Computed values

Formula & Space group & Case & Functional & Remark & Result & measured \\
\hline
Cu$_{3}$Ga & P6$_{3}$/mmc & neutral Ga vacancy (V$_{\mathrm{Ga}}$), 24 atoms/cell & r2SCAN & doubtful & electronic density of states near the Fermi level (within about 0.4 eV) 0.315 states/eV per atom & - \\
pyrite PdSe$_{2}$(100) & - & 12.6 Å thin film & PW91 & - & electronic density of states near the Fermi level (within about 0.2 eV) 0.459 states/eV per atom & - \\
rock salt ZnO(001) & - & 4.3 Å thin film & PBE & - & ionization potential (IP) 5.19 eV & ZnO (P63mc): ionisation energy = 7.82 eV (photoemission threshold) \\
zinc blende ZnTe & - & neutral Te vacancy (V$_{\mathrm{Te}}$), 32-site supercell, μ_Zn at the Zn-rich limit & r2SCAN & doubtful: it includes the strain energy of another functional's geometry & formation enthalpy 2.45 eV & - \\
Al2PAs & R3m & Zn substituting for Al (next to 1 As and 3 P), under +4.5% of biaxial strain in the (0001) plane ({111} on the underlying cubic axes), 1 in 14 & MACE-MPA-0 (machine-learned potential) & - & substitutional energy 0.62 eV & - \\
Ti2InN & P63/mmc & S substituting for N, 1 in 8 & r2SCAN & - & electronic density of states near the Fermi level (within about 0.4 eV) 0.525 states/eV per atom & - \\
2H epsilon-GaSe & - & two-dimensional structure, 1L & HSE06@PBE & - & calculated energy gap 2.85 eV & GaSe (P-6m2): optical gap = 2.4 eV (film, 2 layers, photoluminescence) \\
TiMoC & P3m1 & neutral Ti interstitial (Ti$_{\mathrm{i}}$), 27-atom supercell, elemental reference states & WC & doubtful: it includes the strain energy of another functional's geometry & formation enthalpy 5.26 eV & - \\
Ti$_{2}$HfCN$_{2}$(110) & I4/mmm & 8.8 Å thin film & PBEsol & - & mean nearest-neighbor separation 2.069 Å; extent of the slab's atomic coordinates along the surface normal 6.766 Å; shortest interatomic distance 1.960 Å & - \\
ordered PbS$_{0.8}$Te$_{0.2}$ & I4/m & - & PBEsol & - & formation energy from the elements -0.49 eV per atom & - \\
InGa$_{2}$Bi$_{3}$ & P3m1 & neutral Bi-on-Ga antisite defect (Bi$_{\mathrm{Ga}}$) (site 2 of 2), 24 atoms/cell & PBE & - & average outward displacement of the defect's nearest neighbors 0.265 Å; largest displacement of a host atom 0.300 Å & - \\
TiSe(10-10) & P6$_{3}$/mmc & 8.7 Å thin film & PBEsol & - & work function φ 3.90 eV & - \\